Simulation summary

BTi (Pnma) by DFT-r2SCAN → unit-cell edge length b 3.049 angstrom, lattice parameter c 4.556 angstrom [experiment: a = 6.12, b = 3.06, c = 4.56 Å (diffraction, on the paper's own axes)]